| compound | symmetry | method | remark | hole effective mass (harmonic mean over directions) [mₑ] | observed |
|---|---|---|---|---|---|
| 2H-CuAlO2 | - | SCAN | doubtful | 4.959 | CuAlO2 (delafossite 3R, R-3m): hole mass 0.9 m_e (single crystal, in the basal plane, 300 K, ARPES) |
| CsRb3AuBr3 | Amm2 | DFT (PBEsol) | doubtful | 2.649 | - |
| C2BiSbO6 | R3m | r2SCAN+rVV10 | doubtful | 0.564 | - |
| Ir4Bi3SbP4 | No. 1 | DFT (PBEsol) | doubtful: the gap is so narrow that the bands may be inverted | 0.389 | - |